DFT results

Task: estimate the MACE-MPA-0+D3(BJ) (machine-learned potential) result for Zn2SnSiO6 (space group R3).
Answer: bulk modulus K 155 GPa

Task: estimate the PET-OMat-S (machine-learned potential) result for NiCdZn2O4 (space group Amm2).
Answer: bulk modulus K 103 GPa

Task: estimate the DFT-LDA result for ordered AlSb0.5As0.5 (space group P-4m2).
Answer: bulk modulus K 64 GPa

Q: What does PET-OMat-S (machine-learned potential) give for VNb2GeSi5 (space group I4mm)?
A: The bulk modulus K is 152 GPa.

Task: estimate the DFT-LDA result for Ga3Al3PAs5 (space group P3m1).
Answer: bulk modulus K 78 GPa

Task: estimate the SCAN result for Ti (titanium) (space group Fm-3m).
Answer: bulk modulus K 107 GPa
In experiments on Ti (P63/mmc), the bulk modulus is 108 GPa (polycrystal, 293 K).

Q: What does MACE-MPA-0 (machine-learned potential) give for LiCrNbO4 (space group Imma) (remark: doubtful: it relaxed to a cell whose proportions differ from the given one's by over 8%)?
A: The bulk modulus K is 114 GPa.

Q: What does GGA-PBEsol give for stishovite (silicon(IV) oxide)?
A: The bulk modulus K is 283 GPa.
When SiO2 (P42/mnm) is measured, the bulk modulus is 300 GPa (stishovite (rutile), piston displacement).

Q: What does MACE-MPA-0 (machine-learned potential) give for TiCo2Ag (space group P4/mmm)?
A: The bulk modulus K is 172 GPa.

Task: estimate the MACE-MPA-0 (machine-learned potential) result for HfMo3N4 (space group P2/m).
Answer: bulk modulus K 346 GPa

Task: estimate the MACE-MPA-0 (machine-learned potential) result for Mg2CdZn3O6 (space group Cm).
Answer: bulk modulus K 111 GPa

Task: estimate the PET-OMat-S (machine-learned potential) result for CuCdZn2O4 (space group Amm2).
Answer: bulk modulus K 100 GPa

Q: What does rVV10 give for NbOBr3 (space group C2/m)?
A: The bulk modulus K is 26 GPa.

Task: estimate the GGA-PBE result for NaSbF4 (sodium tetrafluoroantimonate(III)) (space group R-3m).
Answer: bulk modulus K 49 GPa

Task: estimate the SevenNet-0 (machine-learned potential) result for Cu3Au2Ag3Sn4 (space group P2/m).
Answer: bulk modulus K 61 GPa

Task: estimate the PET-OMat-S (machine-learned potential) result for ordered GaAs0.25Sb0.75 (space group P-43m).
Answer: bulk modulus K 47 GPa

Task: estimate the GGA-PBE result for Be2Zn2S3Se (space group P3m1).
Answer: bulk modulus K 74 GPa

Task: estimate the DFT-LDA result for ZrZn3 (space group Pm-3m).
Answer: bulk modulus K 121 GPa

Q: What does GGA-PBEsol give for InGaAlAs3 (space group P3m1)?
A: The bulk modulus K is 65 GPa.

Q: What does DFT-LDA give for cubic perovskite cesium trifluorozincate?
A: The bulk modulus K is 93 GPa.

Q: What does SevenNet-l3i5+D3(BJ) (machine-learned potential) give for ordered HfS1.75Se0.25 (space group P3m1)?
A: The bulk modulus K is 42 GPa.

Task: estimate the DFT-LDA result for Ni2Sn (space group P63/mmc).
Answer: bulk modulus K 188 GPa

Q: What does GGA-PBEsol give for MnFePtNi (space group P4mm)?
A: The bulk modulus K is 197 GPa.

Task: estimate the GGA-PBEsol result for InN (indium mononitride).
Answer: bulk modulus K 135 GPa
As measured, it has a bulk modulus of 126 GPa (wurtzite).

Task: estimate the PBEsol+D3(BJ) result for ordered In0.5Ga0.5Sb (space group P3m1).
Answer: bulk modulus K 51 GPa

Q: What does CHGNet 0.3.0 (machine-learned potential) give for wurtzite magnesium monoxide (space group P63mc) (in the unit cell of ZnO)?
A: The bulk modulus K is 89 GPa.
As measured, unstrained MgO (Fm-3m) has a bulk modulus of 163 GPa (300 K, adiabatic).

Q: What does PET-OMAD-S (machine-learned potential) give for cubic double perovskite caesium silver indium bromide?
A: The bulk modulus K is 27 GPa.

Q: What does r2SCAN+D3(BJ) give for hcp aluminium (space group P63/mmc)?
A: The bulk modulus K is 93 GPa.
As measured, Al (Fm-3m) has a bulk modulus of 76 GPa (polycrystal, average value).

Q: What does MACE-MPA-0 (machine-learned potential) give for CoNi3Ge2Si2 (space group Pm)?
A: The bulk modulus K is 155 GPa.

Q: What does DFT-LDA give for B2 CoFe (space group Pm-3m)?
A: The bulk modulus K is 235 GPa.
Experiment gives it a bulk modulus of 188 GPa (300 K).

Q: What does GGA-PBEsol give for Au (space group Fm-3m)?
A: The bulk modulus K is 177 GPa.
When it is measured, the bulk modulus is 167 GPa (fcc, commercial purity).

Task: estimate the PET-OMAD-S (machine-learned potential) result for Li2CaI4 (space group P-42m).
Answer: bulk modulus K 10 GPa